berthierite (FeSb2S4) (space group #62); DFT-PBE; volume: 20.3 Å³ per atom; vs experimental value: volume = 21.77 Å³/atom (diffraction)
tetragonal LaCuOTe (space group #129); revPBE; calculated direct band gap: 1.26 eV; vs experimental value: band gap = 2.4 eV (powder, optical measurement)
matlockite-type BaClF (space group #129); r2SCAN+D4; longitudinal acoustic velocity (v_L): 4.09 km/s; transverse sound velocity: 2.16 km/s; T_D: 252 K
fcc Ca (space group Fm-3m); DFT (LDA); unit cell dimension a: 5.336 angstrom; vs experimental value: a = 5.57 Å (α, fcc, electrolytic)
gamma-LiAlO2; r2SCAN0; unit cell dimension a: 5.131 angstrom; unit cell dimension c: 6.204 angstrom; vs experimental value: a = 5.169, c = 6.268 Å (γ, tetragonal)
BN (space group F-43m); PBE0 (remark: without LO-TO splitting); maximum zone-center phonon frequency (no LO-TO splitting): 1082 cm-1; vs experimental value: highest zone-centre phonon = 1056 cm⁻¹ (zinc blende (cubic), Raman scattering)
PdCrO2 delafossite; vdW-DF-cx; elastic modulus C33: 539 GPa; elastic modulus C44: 48.3 GPa; elastic modulus C66: 57.9 GPa
double perovskite Ba2MgWO6; r2SCANh; unit cell dimension a: 8.095 angstrom; vs experimental value: a = 8.098 Å